Compound; Symmetry; Case; Functional; Remark; Result; lab value
Mn3GeC; No. 221; -; DFT-r2SCAN; -; "G 62 GPa; Young's modulus (Y) 154 GPa"; -
MoAl2O6; No. 60; -; DFT-r2SCAN; -; formation energy -2.71 eV atom⁻¹; -
Ti2Zn3N4; No. 115; -; DFT-r2SCAN; -; formation energy -0.90 eV atom⁻¹; -
GdRuO3; Pnma; -; DFT-HSE06; -; calculated band gap 1.73 eV; -
Y2ZnAs2Se; P63mc; -; r²SCAN+rVV10; -; magnetic moment per atom 0.00 Bohr magnetons per atom; -
SbAs; No. 166; -; DFT-r2SCAN; -; "density ρ 6.04 g cm⁻³; decomposition energy (negative if stable) 10 meV per atom; E_coh 2.70 eV atom⁻¹; N(E_F) 0.09 per eV per atom"; SbAs (allemontite, R-3m): density = 6 g/cm³
AlCo3; No. 123; -; DFT-r2SCAN; -; B_0 177 GPa; -
As2TeSe2; No. 166; -; r²SCAN with spin-orbit coupling; -; band gap calculated with r2SCAN including spin-orbit coupling 0.05 eV; -
CdC2Br2; P-3m1; -; vdW-DF-cx; -; "density ρ 4.42 g cm⁻³; decomposition energy (negative if stable) 34 meV per atom; N(E_F) 0.01 per eV per atom"; -
Nb2AlO6; No. 136; -; DFT-PBEsol; -; formation energy -2.77 eV atom⁻¹; -
Be3N2; No. 51; -; DFT-r2SCAN; -; atomic volume 6.7 Å³/atom; Be3N2 (Ia-3): volume = 6.75 Å³/atom (diffraction)
Ge2TeS6; No. 9; -; r²SCAN+rVV10; -; calculated direct gap E_g^dir 2.03 eV; -
monoclinic InSe; -; -; r²SCAN+rVV10; -; "G 18 GPa; Young's modulus (Y) 46 GPa"; -
LaCoSi2; Cmcm; (131) surface; DFT-r2SCAN; -; work function Φ 3.46 eV; -
Sr2YBiSe5; P-1; -; DFT-r2SCAN; -; calculated direct gap E_g^dir 2.86 eV; -
Mo2HfO5; No. 2; -; DFT-r2SCAN; -; calculated direct gap E_g^dir 0.41 eV; -
Cr2Y2C3; No. 12; (0 0 1) slab; DFT-r2SCAN; -; work function Φ 3.89 eV; -
InCoTeO5; No. 14; -; r²SCAN+U+rVV10; -; "highest magnetic moment on any atom 2.60 Bohr magnetons; μ_0M 0.00 T; energy change from FM to the most stable non-FM ordering -3 meV per magnetic atom"; -
AlGeSiTe; P-3m1; -; r²SCAN+rVV10; -; atomic volume 26.0 Å³/atom; -
MoMg3N4; No. 1; (1 0 1) slab; DFT-r2SCAN; may be polar; surface energy γ 1.29 J/m2; -
ScCaRbS3; No. 11; -; DFT-HSE06; -; calculated direct gap E_g^dir 2.89 eV; -
TaPmBr8; No. 2; -; DFT-r2SCAN; 4f levels left out; calculated band gap 2.27 eV; -
PtCu4O5; No. 12; -; r²SCAN+U+rVV10; the magnetic order is undecided; "highest magnetic moment on any atom 0.78 Bohr magnetons; μ_0M 0.20 T; unsigned degree of spin polarisation at E_F 90 %; energy change from FM to the most stable non-FM ordering 3 meV per magnetic atom"; -
Al2Fe2YC; No. 123; -; DFT-PBEsol; -; B_0 162 GPa; -